MACE-MPA-0+D3(BJ) (machine-learned potential) run on HfSnPt2Se8 [P2/m], -2.4% [100] uniaxial strain (remark: without LO-TO splitting) finished: highest phonon wavenumber at q = 0 (without LO–TO splitting) = 233 cm⁻¹
PET-OMat-S+D3(BJ) (machine-learned potential) run on YScN2 [Pmmn], biaxial ε∥ = -0.75%, (001) plane (remark: without LO-TO splitting) finished: highest phonon wavenumber at q = 0 (without LO–TO splitting) = 584 cm⁻¹
PET-OMat-S (machine-learned potential) run on WNi3Zn2 [P4/mmm] (remark: without LO-TO splitting) finished: highest phonon wavenumber at q = 0 (without LO–TO splitting) = 247 cm⁻¹
DFT (PBEsol) run on ZnHg4SSe4 [Imm2], lattice parameters set to ZnCd4SSe4 values (remark: without LO-TO splitting) finished: highest phonon wavenumber at q = 0 (without LO–TO splitting) = 263 cm⁻¹
PET-OMat-S (machine-learned potential) run on NaSbTe2 [R3m] (remark: without LO-TO splitting) finished: highest phonon wavenumber at q = 0 (without LO–TO splitting) = 163 cm⁻¹
HSEsol run on trigonal BaSi2 [P-3m1] (remark: without LO-TO splitting) finished: highest phonon wavenumber at q = 0 (without LO–TO splitting) = 424 cm⁻¹ [experiment: BaSi2 (orthorhombic, Pnma): highest zone-centre phonon = 486 cm⁻¹ (film, Raman microscopy)]
DFT (PBEsol) run on Ti3W2V [P4/mmm] (remark: not the ground state; doubtful; without LO-TO splitting) finished: highest phonon wavenumber at q = 0 (without LO–TO splitting) = 254 cm⁻¹
MACE-MPA-0 (machine-learned potential) run on WIr3 [Pm-3m] (remark: without LO-TO splitting) finished: highest phonon wavenumber at q = 0 (without LO–TO splitting) = 161 cm⁻¹
DFT (r2SCAN) run on GaSb, biaxial ε∥ = +2%, (001) plane (remark: without LO-TO splitting) finished: highest phonon wavenumber at q = 0 (without LO–TO splitting) = 216 cm⁻¹ [experiment: GaSb (F-43m): highest zone-centre phonon = 226 cm⁻¹ (by Raman scattering, on a bulk sample)]
PBEsol+U run on delafossite ScCuO2 [R-3m], biaxial ε∥ = +1.5%, (11-20) plane (remark: without LO-TO splitting) finished: highest phonon wavenumber at q = 0 (without LO–TO splitting) = 659 cm⁻¹
DFT (r2SCAN) run on Rh2CdZn3 [Cmmm] (remark: without LO-TO splitting) finished: highest phonon wavenumber at q = 0 (without LO–TO splitting) = 217 cm⁻¹
DFT (r2SCAN) run on ScAlTa2O8 [Imm2] (remark: without LO-TO splitting) finished: highest phonon wavenumber at q = 0 (without LO–TO splitting) = 867 cm⁻¹
DFT (r2SCAN) run on Hg2SSe [P3m1] (remark: without LO-TO splitting) finished: highest phonon wavenumber at q = 0 (without LO–TO splitting) = 240 cm⁻¹
SevenNet-l3i5+D3(BJ) (machine-learned potential) run on NaAcSbH [P-6m2], -1% [0001] uniaxial strain (remark: without LO-TO splitting) finished: highest phonon wavenumber at q = 0 (without LO–TO splitting) = 773 cm⁻¹
DFT (PBEsol) run on In4GaSb5 [Imm2], -1.2% biaxial strain in the (001) plane (remark: without LO-TO splitting) finished: highest phonon wavenumber at q = 0 (without LO–TO splitting) = 205 cm⁻¹
DFT (r2SCAN) run on Mg2Hg3S4Se [R3m] (remark: without LO-TO splitting) finished: highest phonon wavenumber at q = 0 (without LO–TO splitting) = 362 cm⁻¹